Within an optimally tuned hybrid with spin-orbit coupling, Cs2ZrCl6 (cesium zirconium chloride) (space group #225) is found to have a calculated energy gap of 6.8 eV. Experimentally, Cs2ZrCl6 (Fm-3m) has an optical gap of 4.77 eV (nanostructure, UV-visible absorption onset).
Within HSE06, SrNiF4 (space group #36) is found to have a calculated energy gap of 6.4 eV.
KInTe2 (space group #122) was studied in HSE06, where its calculated energy gap equals 1.9 eV.
Nb2Te2Se (space group #12) was studied in r2SCAN+rVV10, where its calculated energy gap equals 0.0 eV.
Within HSE06+D3, Rb2GeS3 (space group C2/m) is found to have a calculated energy gap of 3.4 eV.
InAsTe3 (space group Pnma) was studied in HSE06, where its calculated energy gap equals 0.6 eV.
Cs2SnP2 (space group Ibam) was studied in HSE06, where its calculated energy gap equals 2.1 eV.
Tb4Rh7As6 (space group #229) was studied in r²SCAN (remark: 4f levels left out), where its calculated energy gap equals 0.0 eV.